DFT results

crystal; symmetry; system; functional; remark; result; measured
In3SeF7; -; Br-on-F substitution (BrF) (site 1 of 3) in a sheet, 1 in 21; DFT-r2SCAN; -; "unit-cell parameter a 6.900 angstrom; thickness t measured between outermost atomic centres 3.777 angstrom; average distance from the impurity site to the 3 nearest atoms 2.819 angstrom; per-atom area change ΔA/A0 1.487 %"; -
Al5W; No. 182; Ir-on-W substitution (IrW), 1 in 8; DFT-r2SCAN; -; "unit-cell parameter a 4.862 angstrom; c-axis lattice parameter 8.823 angstrom; average distance from the impurity site to the 12 nearest atoms 2.775 angstrom; ΔV/V (per-atom volumes) -0.368 %"; -
MoTa4SSe9; No. 160; -; r²SCAN+D3(BJ); -; "unit-cell parameter a 3.409 angstrom; c-axis lattice parameter 95.88 angstrom"; -
Zr3MoC2N2; Cm; -; DFT-r2SCAN; -; "unit-cell parameter a 10.74 angstrom; b-axis length 3.238 angstrom; c-axis lattice parameter 5.588 angstrom; ρ 7.313 g/cc; mean nearest-neighbour distance 2.224 angstrom; β (conventional cell) 99.78 degrees"; -
ordered W0.25Mo0.75S0.25Se1.75; No. 6; Fe-on-Mo substitution (FeMo) (site 1 of 3), 1 in 12; r²SCAN+rVV10; -; "unit-cell parameter a 5.682 angstrom; b-axis length 3.297 angstrom; c-axis lattice parameter 13.01 angstrom; average distance from the impurity site to the 6 nearest atoms 2.418 angstrom; ΔV/V (per-atom volumes) -0.227 %"; -
lithium manganese(III) oxide; No. 70; -; DFT-HSE06; -; "unit-cell parameter a 7.925 angstrom; b-axis length 7.957 angstrom; c-axis lattice parameter 9.341 angstrom"; -
InSc2Y3N6; No. 12; La-on-Y substitution (LaY) (site 1 of 2), 1 in 9; DFT-r2SCAN; -; "unit-cell parameter a 10.63 angstrom; b-axis length 4.789 angstrom; c-axis lattice parameter 6.734 angstrom; average distance from the impurity site to the 6 nearest atoms 2.467 angstrom; ΔV/V (per-atom volumes) 2.002 %"; -
Ag2AuGeSe4; No. 82; Cd-on-Ag substitution (CdAg) (site 2 of 2), 1 in 8; DFT-r2SCAN; -; "unit-cell parameter a 5.896 angstrom; c-axis lattice parameter 11.81 angstrom; average distance from the impurity site to the 4 nearest atoms 2.702 angstrom; ΔV/V (per-atom volumes) 0.565 %"; -
Cr8V; No. 139; -; DFT-r2SCAN; -; "unit-cell parameter a 8.533 angstrom; c-axis lattice parameter 2.842 angstrom; ρ 7.493 g/cc; mean nearest-neighbour distance 2.441 angstrom; shortest interatomic distance 2.418 angstrom"; -
tantala; No. 65; Se-on-O substitution (SeO) (site 3 of 3), 2% Se; DFT-HSE06; -; "unit-cell parameter a 3.822 angstrom; b-axis length 13.17 angstrom; c-axis lattice parameter 3.831 angstrom; average distance from the impurity site to the 2 nearest atoms 2.540 angstrom; ΔV/V (per-atom volumes) 0.324 %"; -
AgPd2Y4; No. 166; -; DFT-r2SCAN; -; "unit-cell parameter a 4.976 angstrom; c-axis lattice parameter 24.12 angstrom"; -
Ti2WRu6Al3; P-3m1; Hf substituting for Ti, 1 in 6; DFT-r2SCAN; -; "unit-cell parameter a 4.309 angstrom; c-axis lattice parameter 10.54 angstrom; average distance from the impurity site to the 14 nearest atoms 2.838 angstrom; ΔV/V (per-atom volumes) 0.946 %"; -
Ga3Al2As5; Cm; Zn substituting for Ga (site 2 of 2), 1 in 9; DFT-r2SCAN; -; "unit-cell parameter a 6.922 angstrom; b-axis length 20.06 angstrom; c-axis lattice parameter 4.000 angstrom; average distance from the impurity site to the 4 nearest atoms 2.441 angstrom; ΔV/V (per-atom volumes) -0.218 %"; -
ordered Si0.5Ge0.5; No. 146; As-on-Ge substitution (AsGe) (next to 2 Ge and 2 Si), 1 in 16; DFT-r2SCAN; -; "unit-cell parameter a 9.609 angstrom; c-axis lattice parameter 5.890 angstrom; average distance from the impurity site to the 4 nearest atoms 2.480 angstrom; ΔV/V (per-atom volumes) 0.159 %"; -
Ni2HoGe2; No. 139; -; DFT-PBEsol; not the ground state; "unit-cell parameter a 3.990 angstrom; c-axis lattice parameter 9.850 angstrom; ρ 9.053 g/cc; mean nearest-neighbour distance 2.481 angstrom; shortest interatomic distance 2.328 angstrom"; a = 4.021, c = 9.757 Å (CeAl2Ga2 type)
GdRbTe4; No. 125; -; DFT-PBEsol; -; "unit-cell parameter a 6.753 angstrom; c-axis lattice parameter 9.096 angstrom"; a = 6.859, c = 9.001 Å (diffraction)
wurtzite zinc sulphide; No. 186; Cr-on-Zn substitution (CrZn), 5.56% Cr; DFT-r2SCAN; -; "unit-cell parameter a 3.806 angstrom; c-axis lattice parameter 6.275 angstrom; average distance from the impurity site to the 4 nearest atoms 2.387 angstrom; ΔV/V (per-atom volumes) 0.475 %"; -
TiHf2Si2; No. 127; -; DFT-r2SCAN; -; "unit-cell parameter a 6.800 angstrom; c-axis lattice parameter 3.700 angstrom"; -
Ga2Zr; No. 65; Hf-on-Zr substitution (HfZr), 8.33% Hf; DFT-r2SCAN; -; "unit-cell parameter a 3.984 angstrom; b-axis length 12.92 angstrom; c-axis lattice parameter 4.115 angstrom; average distance from the impurity site to the 12 nearest atoms 2.935 angstrom; ΔV/V (per-atom volumes) -0.276 %"; -
MnInF3; No. 40; -; DFT-HSE06; not the ground state; "unit-cell parameter a 4.044 angstrom; b-axis length 14.11 angstrom; c-axis lattice parameter 7.164 angstrom; ρ 3.684 g/cc; mean nearest-neighbour distance 2.064 angstrom; shortest interatomic distance 1.981 angstrom"; -
GaNaGeS4; No. 82; -; DFT-r2SCAN; -; "unit-cell parameter a 6.213 angstrom; c-axis lattice parameter 8.787 angstrom"; -
Sc2S2Te; Immm; -; DFT-HSE06; -; "unit-cell parameter a 3.907 angstrom; b-axis length 5.084 angstrom; c-axis lattice parameter 12.63 angstrom; ρ 3.727 g/cc; mean nearest-neighbour distance 2.634 angstrom; shortest interatomic distance 2.568 angstrom"; -
AgAuYMg; No. 216; -; DFT-PBEsol; -; "unit-cell parameter a 6.859 angstrom; ρ 8.605 g/cc; mean nearest-neighbour distance 2.970 angstrom; shortest interatomic distance 2.970 angstrom"; -
CoIrTi2; No. 166; Rh-on-Co substitution (RhCo), 1 in 8; DFT-r2SCAN; -; "unit-cell parameter a 4.327 angstrom; c-axis lattice parameter 10.60 angstrom; average distance from the impurity site to the 8 nearest atoms 2.686 angstrom; ΔV/V (per-atom volumes) 0.575 %"; -